First-principles data

Formula & Symmetry & Case & Theory & Remark & Result & experiment \\
\hline
CuAsH$_{4}$ & Cmmm, orthorhombic & - & rev-vdW-DF2 & - & D(E$_{F}$) 0.171 states/eV per atom & - \\
NiZnSn$_{2}$ & P$\bar{3}$m1, trigonal & -3% biaxial strain in (0001), no Poisson relaxation & LDA & - & D(E$_{F}$) 0.347 states/eV per atom; average Fermi velocity 9.568 10⁵ m/s; average of the two in-plane principal stresses (tension taken as positive) -8.920 GPa & - \\
Ce$_{2}$GaScO$_{6}$ & P4/mmm, tetragonal & 10 GPa & LDA & - & D(E$_{F}$) 2.485 states/eV per atom; spin polarization around the Fermi energy 100 %; maximum local spin moment 0.973 μB & - \\
Ca2TiMoO6 & P4/mmm, #123 & - & WC & - & D(E$_{F}$) 0.235 states/eV per atom & - \\
Al$_{2}$PBi & R$\bar{3}$m, rhombohedral & at the lattice parameters of Al$_{2}$PSb & LDA & - & D(E$_{F}$) 0.379 states/eV per atom; average Fermi velocity 9.805 10⁵ m/s & - \\
VRuO4 & Cmmm & - & vdW-DF-cx & - & D(E$_{F}$) 0.607 states/eV per atom & - \\
HfNbNi$_{2}$ & P4/mmm, tetragonal & - & PBEsol & doubtful & D(E$_{F}$) 1.138 states/eV per atom & - \\
ordered ZrSe$_{1.5}$Te$_{0.5}$ & - & 2D slab, at the lattice parameters of Mo$_{2}$Se$_{3}$Te & PBE & - & D(E$_{F}$) 0.594 states/eV per atom & - \\
antiperovskite Co$_{3}$InN & - & - & PBE & - & D(E$_{F}$) 0.527 states/eV per atom; spin polarization around the Fermi energy -31.02 %; maximum local spin moment 0.952 μB & - \\
Pr$_{2}$ZnTiO$_{6}$ & Fm$\bar{3}$m, cubic & - & PBEsol & doubtful & D(E$_{F}$) 2.449 states/eV per atom; spin polarization around the Fermi energy 100 % & - \\
Pd$_{2}$BiSn & P$\bar{6}$m2, hexagonal & - & LAK & - & D(E$_{F}$) 0.391 states/eV per atom; average Fermi velocity 8.368 10⁵ m/s & - \\
γ-TiCu & P4/nmm, tetragonal & +1% biaxial strain in (100), no Poisson relaxation & WC & - & D(E$_{F}$) 0.634 states/eV per atom; average Fermi velocity 3.856 10⁵ m/s & - \\
InAlC & F$\bar{4}$3m, cubic & - & optB88-vdW & - & D(E$_{F}$) 0.297 states/eV per atom & - \\
ordered Zn$_{0.5}$Cd$_{0.5}$O & P4/mmm, tetragonal & - & PBEsol & - & D(E$_{F}$) 0.054 states/eV per atom & - \\
CaCoO$_{2}$ & P4/mmm, tetragonal & - & LDA & - & D(E$_{F}$) 0.811 states/eV per atom; average Fermi velocity 2.786 10⁵ m/s; spin polarization around the Fermi energy -74.04 %; maximum local spin moment 1.644 μB & - \\
NiS & Fm-3m & +1% biaxial strain in the (001) plane & BLYP & - & D(E$_{F}$) 0.796 states/eV per atom; average Fermi velocity 6.066 10⁵ m/s; E$_{strain}$ 1.721 meV per atom; average of the two in-plane principal stresses (tension taken as positive) 2.023 GPa & - \\
ordered Sn$_{0.25}$Si$_{0.25}$Ge$_{0.5}$ & P3m1, trigonal & under biaxial strain of +3% in the (0001) plane & PBE & - & D(E$_{F}$) 0.076 states/eV per atom; E$_{strain}$ 18.57 meV per atom; average of the two in-plane principal stresses (tension taken as positive) 3.606 GPa & - \\
TaMoS$_{2}$Se$_{2}$ & P3m1, trigonal & - & PBE+D3(BJ) & - & D(E$_{F}$) 0.494 states/eV per atom & - \\
WAsI & P$\bar{6}$m2, hexagonal & - & rev-vdW-DF2 & - & D(E$_{F}$) 0.955 states/eV per atom & - \\
FePdAgIn & F-43m & - & AM05 & - & D(E$_{F}$) 0.767 states/eV per atom; average Fermi velocity 3.725 10⁵ m/s; spin polarization around the Fermi energy -58.51 %; maximum local spin moment 3.114 μB & - \\
PtAu$_{3}$Bi$_{2}$Sn$_{2}$ & P3m1, trigonal & - & PW91 & - & D(E$_{F}$) 0.438 states/eV per atom & - \\
NiAs-type PtSn & - & under uniaxial strain of +2% in the [11$\bar{2}$0] direction, other dimensions fixed & r2SCAN & - & D(E$_{F}$) 0.369 states/eV per atom; average Fermi velocity 9.944 10⁵ m/s & - \\
ordered BePbAs$_{1.5}$P$_{0.5}$ & R3m, rhombohedral & - & r2SCAN & - & D(E$_{F}$) 0.087 states/eV per atom & - \\
WC-type NbN & P$\bar{6}$m2, hexagonal & - & SCAN & - & D(E$_{F}$) 0.089 states/eV per atom & - \\
TiNbGe2 & Amm2 & - & LDA & - & D(E$_{F}$) 0.469 states/eV per atom; average Fermi velocity 5.486 10⁵ m/s & - \\
CSi$_{7}$ & Pm, monoclinic & - & optB88-vdW & - & D(E$_{F}$) 0.065 states/eV per atom & - \\
L12 MnNi3 & Pm-3m & +1% biaxial strain in the (111) plane & PBE & - & D(E$_{F}$) 0.912 states/eV per atom; average Fermi velocity 2.620 10⁵ m/s; spin polarization around the Fermi energy 2.98 %; maximum local spin moment 3.055 μB & unstrained MnNi3 (Pm-3m): ordered moment = 3.18 μB (for Mn, ordered alloy, average Mn moment) \\
Mn$_{2}$FeCo & P4/mmm, tetragonal & - & TPSS & - & D(E$_{F}$) 0.700 states/eV per atom; average Fermi velocity 2.900 10⁵ m/s; spin polarization around the Fermi energy 81.11 %; maximum local spin moment 2.437 μB & - \\
ordered TiSe$_{1.5}$Te$_{0.5}$ & P3m1, trigonal & under biaxial strain of +0.5% in the (0001) plane & LDA & - & D(E$_{F}$) 0.474 states/eV per atom; E$_{strain}$ 0.325 meV per atom; average of the two in-plane principal stresses (tension taken as positive) 0.581 GPa & - \\
L10 NiFe & P4/mmm, tetragonal & 5 GPa & PBE & - & D(E$_{F}$) 0.595 states/eV per atom; average Fermi velocity 4.805 10⁵ m/s; spin polarization around the Fermi energy -24.53 %; maximum local spin moment 2.513 μB & Fe0.5Ni0.5 (alloy, Fm-3m) at ambient pressure: ordered moment = 2.6 μB (for Fe, neutron diffraction and magnetometry) \\
CuO & Fm$\bar{3}$m, cubic & 8 GPa & PBEsol & - & D(E$_{F}$) 0.678 states/eV per atom; average Fermi velocity 4.926 10⁵ m/s & - \\
GeTe & Fm-3m & on the lattice of MnTe & PBE & - & D(E$_{F}$) 0.011 states/eV per atom; VRH shear modulus G 49.11 GPa; Hill-averaged Young's modulus 120.2 GPa; single-crystal elastic constant C11 211.9 GPa; single-crystal elastic constant C12 2.84 GPa; single-crystal elastic constant C44 28.00 GPa & unstrained GeTe (R3m): shear modulus = 20 GPa (resonant ultrasound spectroscopy at room temperature), Young's modulus = 50.9 GPa (resonant ultrasound spectroscopy at room temperature) \\